DFT results

Formula & Space group & Case & Functional & Remark & Result & experimental value \\
\hline
BiSbS$_{3}$ & - & nanosheet & HSE06@PBE & doubtful & ionization potential 6.55 eV & - \\
W4CoNi & R-3m & - & PET-OMat-S (machine-learned potential) & - & elastic constant C11 298.0 GPa; elastic constant C12 246.9 GPa; elastic constant C13 189.7 GPa; elastic constant C33 261.6 GPa; elastic constant C44 5.69 GPa & - \\
SnGe$_{5}$Si$_{2}$ & R3m & +0.75% biaxial strain in the (0001) plane & GFN1-xTB (tight binding) & - & volume 24.9 Å³/atom & - \\
SnBiSbTe$_{4}$ & - & nanosheet, +3% uniaxial strain in its plane, at right angles to a shortest lattice vector, other dimensions held & GGA-PBE & - & ionization potential 5.13 eV & - \\
1T-PdTe$_{2}$ & - & at 4 GPa & revPBE & - & density of states within about 0.2 eV of the Fermi level 0.475 states/eV per atom; mean Fermi velocity 6.897 10⁵ m/s & - \\
Ga5Al3N8 & Cm & Cm order with 58% unlike pairs & LDA & - & calculated smallest direct gap 2.658 eV & - \\
SnSi$_{2}$O$_{6}$ & C2 & - & GGA-PBE & - & lattice constant a 9.356 Å; lattice constant b 4.961 Å; lattice constant c 5.762 Å; density 3.364 g/cm³; mean distance to the nearest neighbour 1.676 Å; β of the conventional cell 90.66 ° & - \\
galena (PbS) & Fm$\bar{3}$m & - & GGA-PBE & - & volume 27.0 Å³/atom & volume = 25.86 Å³/atom (120 K, diffraction) \\
Y2Mn6Fe11 & R-3m & - & GGA-PBE & - & formation energy 0.06 eV/atom & - \\
TaSi$_{3}$C$_{4}$ & P3m1 & - & PET-OMAD-S (machine-learned potential) & - & lowest optical phonon at the zone centre (negative if imaginary) 46.00 cm⁻¹ & - \\
Mg$_{2}$Cd$_{2}$O$_{3}$S & P4/mmm & - & optB88-vdW & - & hole mass (harmonic mean over directions) 0.581 m_e & - \\
BP & Fmm2 & - & LDA & - & energy relative to the P63/mmc structure 10.27 meV/atom & - \\
CoNiSn$_{8}$ & C222 & - & vdW-DF-cx & - & density of states within about 0.2 eV of the Fermi level 0.526 states/eV per atom & - \\
Lu$_{2}$YSc$_{3}$O$_{9}$ & P3m1 & +3% biaxial strain in the (0001) plane & MS2 & - & calculated band gap 3.62 eV & - \\
Co$_{3}$Cu$_{3}$Sn$_{2}$ & Pmm2 & -1.2% uniaxial strain along [100] & GGA-PBEsol & - & lattice constant a 4.188 Å; lattice constant b 5.332 Å; lattice constant c 4.618 Å; density 9.740 g/cm³; mean distance to the nearest neighbour 2.533 Å; shortest distance from Cu to its first shell of neighbours 2.470 Å & - \\
Al$_{2}$AsSb & P$\bar{4}$m2 & - & MACE-MPA-0 (machine-learned potential) & - & shear modulus (Hill average) 28.29 GPa; Young's modulus (Hill average) 73.39 GPa; elastic constant C11 102.1 GPa; elastic constant C12 27.53 GPa; elastic constant C13 48.90 GPa; elastic constant C33 88.22 GPa & - \\
K$_{3}$As & P6$_{3}$/mmc & - & LDA & doubtful: it includes the strain energy of another functional's geometry & formation energy -0.37 eV/atom & formation enthalpy = -190 kJ/mol (298 K, thermochemical tables) \\
Li8PbO6 & R-3 & - & GGA-PBE & doubtful & birefringence (extraordinary less ordinary index) 0.065 & - \\
Al$_{2}$GaP$_{2}$As & P3m1 & +1% uniaxial strain along [11-20] & MACE-MPA-0+D3(BJ) (machine-learned potential) & - & volume 21.1 Å³/atom & - \\
MoZrCrN$_{3}$ & P3m1 & - & AM05 & not the ground state & density of states within about 0.4 eV of the Fermi level 0.509 states/eV per atom; largest spin moment on one atom 2.383 μB & - \\
NbTi$_{3}$Ge$_{4}$Si$_{4}$ & C2 & - & PET-OMat-S (machine-learned potential) & - & volume 15.3 Å³/atom & - \\
cubic CaHfO$_{3}$ & - & - & r²SCAN & - & volume 13.5 Å³/atom & - \\
HfZrC2O8 & I-4m2 & at 1.5 GPa & SevenNet-0 (machine-learned potential) & - & volume 9.6 Å³/atom & - \\
Li$_{2}$GaAlGe$_{2}$ & R3m & +3.6% shear strain between [11-20] and [0001] & SevenNet-l3i5+D3(BJ) (machine-learned potential) & - & lowest optical phonon at the zone centre (negative if imaginary) 71.80 cm⁻¹ & - \\